First-principles data

| crystal | symmetry | case | functional | remark | result | observed |
|---|---|---|---|---|---|---|
| Au2AsCl | R3m | - | DFT-PBEsol | - | formation energy per atom 0.1 eV/atom | - |
| HfSiO₄ | F4̄3m, no. 216 | -1.6% isotropic strain within the (001) plane | DFT-PBEsol | - | E_strain 2.710 meV/atom; ⟨σ∥⟩ (tension positive) -1.172 GPa | - |
| Ge₂SiC | P4̄m2, no. 115 | +1% isotropic strain within the (100) plane | DFT-r2SCAN | - | electronic DOS in a window of about ±0.2 eV centered on the Fermi energy 0.048 states/eV per atom; E_strain 2.604 meV/atom; ⟨σ∥⟩ (tension positive) 2.542 GPa | - |
| rhombohedral Bi | R3̄m, no. 166 | - | revPBE+D3(BJ) | doubtful: the k-mesh, or the interpolation on it, may be too coarse | electronic DOS in a window of about ±0.2 eV centered on the Fermi energy 0.058 states/eV per atom | - |
| PtGeNi₂Si₄ | P2/m, no. 10 | - | SevenNet-l3i5 (machine-learned potential) | - | shear modulus (VRH average) 41.19 GPa; E_Hill 112.6 GPa; Poisson's ratio from the Hill-averaged bulk and shear moduli 0.367; longitudinal sound speed in the polycrystalline material 5.267 km s⁻¹; shear sound speed (polycrystalline) 2.416 km s⁻¹; ΘD (elastic) 331.4 K | - |
| CoWHf | Fmmm, no. 69 | -1.5% isotropic strain within the (100) plane | DFT-PBE | - | electronic DOS in a window of about ±0.2 eV centered on the Fermi energy 0.815 states/eV per atom | - |
| cubic perovskite TiBaO₃ | - | - | SevenNet-l3i5 (machine-learned potential) | - | cell volume per atom 13 Å³/atom | volume 12.86 Å³/atom (diffraction) |
| Pb₆GaAlZr₁₀ | P3̄1m, no. 162 | - | PET-MAD-S 1.6 (machine-learned potential) | - | c44 53.74 GPa; Poisson's ratio from the Hill-averaged bulk and shear moduli 0.233; longitudinal sound speed in the polycrystalline material 4.261 km s⁻¹; shear sound speed (polycrystalline) 2.514 km s⁻¹; ΘD (elastic) 294.6 K | - |
| TiZr₃O₈ | P4̄m2, no. 115 | under an applied pressure of 5 GPa | DFT-PBEsol | - | cell volume per atom 10 Å³/atom | - |
| In₂BaSbP | P6₃mc, no. 186 | - | MACE-MPA-0 (machine-learned potential) | - | formation energy per atom -0.5 eV/atom | - |
| HfTi₂SrO₆ | R32, no. 155 | - | DFT-r2SCAN | doubtful: it includes the strain energy of another functional's geometry | formation energy per atom -3.2 eV/atom | - |
| SnSi₂O₆ | C222, no. 21 | +3% isotropic strain within the (001) plane | DFT-PBEsol | - | E_strain 7.771 meV/atom; ⟨σ∥⟩ (tension positive) 2.625 GPa | - |
| Tl₂ClI | Amm2, no. 38 | uniaxially strained by -4.5% along [100] | GLLB-SC | - | CBM effective mass 0.44 m₀ | - |
| BaRh2B2 | I4/mmm | - | DFT-PBE | - | ρ 6.865 g cm⁻³; average nearest-neighbor distance 2.382 angstrom; unit cell dimension a 3.928 angstrom; unit-cell parameter c 11.44 angstrom; ⟨d⟩ from the Rh site to its 4 NNs 2.110 angstrom | a = 3.915, c = 11.25 Å (diffraction) |
| Pb₄SSeTe₂ | C2/m, no. 12 | - | MACE-MPA-0 (machine-learned potential) | without LO-TO splitting | highest-frequency Γ mode without LO–TO splitting 161 cm-1 | - |
| Co | Fm3̄m, no. 225 | - | DFT-r2SCAN | - | c12 170.9 GPa; c44 164.6 GPa; maximum spin magnetic moment on a single atom 1.969 μ_B; Poisson's ratio from the Hill-averaged bulk and shear moduli 0.281; longitudinal sound speed in the polycrystalline material 6.224 km s⁻¹; shear sound speed (polycrystalline) 3.432 km s⁻¹ | C12 160 GPa (298 K), C44 92 GPa (298 K), Poisson's ratio 0.337 (β (fcc), 298 K); Co (P63/mmc): longitudinal speed of sound 5.73 km/s (298 K), transverse speed of sound 3.049 km/s (298 K); Co (cubic close-packed (fcc), nanocrystalline, Fm-3m): ordered moment 1.8 μB (film, 21.6 nm, for Co, 300 K, SQUID magnetometry) |
| NbPb₂LaO₆ | Pmm2, no. 25 | - | DFT-PBE | - | ρ 6.753 g cm⁻³; average nearest-neighbor distance 2.094 angstrom; unit cell dimension a 4.002 angstrom; b-axis length 8.070 angstrom; unit-cell parameter c 5.652 angstrom; ⟨d⟩ from the La site to its 5 NNs 2.344 angstrom | - |
| AlB₂N₃ | P6̄m2, no. 187 | - | rev-vdW-DF2 | - | cell volume per atom 11 Å³/atom | - |
| FeCuK₂H₆ | P4/mmm, no. 123 | - | AM05 | - | cell volume per atom 11 Å³/atom | - |
| NiAgAsCl | R3m, no. 160 | +0.8% isotropic strain within the (0001) plane | DFT-PBE | - | unit cell dimension a 3.449 angstrom; unit-cell parameter c 21.93 angstrom; ρ 6.104 g cm⁻³; average nearest-neighbor distance 2.461 angstrom; shortest bond length from Cl to its first coordination sphere 2.476 angstrom; first-shell Cl bond distance (max.) 2.591 angstrom | - |
| ReWS₂Se₂ | P6̄m2, no. 187 | - | PBE+D3(BJ) | - | ρ 9.018 g cm⁻³; average nearest-neighbor distance 2.473 angstrom; unit cell dimension a 3.156 angstrom; unit-cell parameter c 12.64 angstrom; ⟨d⟩ from the Re site to its 6 NNs 2.536 angstrom | - |
| half-Heusler MnCoSb | F-43m | - | DFT-PBE | - | electronic DOS in a window of about ±0.2 eV centered on the Fermi energy 0.590 states/eV per atom; ⟨vF⟩ 3.293 10⁵ m/s; near-EF spin polarization 85.58 %; maximum spin magnetic moment on a single atom 3.209 μ_B | - |
| Sb₂Se₃ | - | freestanding sheet, -1% in-plane biaxial strain | MS2 | - | IP 5.3 eV | - |
| VTa₂ZrN₄ | Cmmm, no. 65 | under an applied pressure of 3 GPa | PW91 | doubtful | cell volume per atom 11 Å³/atom | - |